Simulation summary

1. hexagonal ScPt2Al3 (P6/mmm, No. 191), cell parameters taken from YPt2Al3: r2SCAN+SOC density of states within about 0.2 eV of the Fermi level 0.435 states/eV per atom
2. tetragonal Ta2NbRu2Cu (P4mm, No. 99): HSE06 density of states within about 0.2 eV of the Fermi level 0.445 states/eV per atom
3. hexagonal LiMgP (P63mc, No. 186): DD-r2SCANH calculated smallest direct gap 3.308 eV
4. tetragonal RbNaS (P4/nmm, No. 129), uniaxial strain ∥ [001]: -1%: r²SCAN energy relative to the unstrained cell 0.263 meV/atom, uniaxial stress, positive in tension -0.249 GPa
5. trigonal cadmium sulfide (P3121, No. 152): PET-MAD-S 1.6 (machine-learned potential) volume 22 Å³ per atom [experimental value: CdS (F-43m): volume = 24.81 Å³/atom (diffraction)]
6. NiSnF6 (R-3), at 5 GPa: HSEsol volume 11 Å³ per atom [experimental value: NiSnF6 (R-3) at ambient pressure: volume = 13.18 Å³/atom (diffraction)]
7. orthorhombic CdSnPAs (I212121, No. 24): r²SCAN bulk modulus 60 GPa
8. NiPtBr6 (R-3): PBEsol (remark: not the ground state) elastic constant C44 27.74 GPa, largest spin moment on one atom 1.172 μB, Poisson's ratio (Hill average) 0.268, longitudinal speed of sound in a polycrystal 3.179 km/s, transverse speed of sound in a polycrystal 1.791 km/s, elastic Debye temperature 206.7 K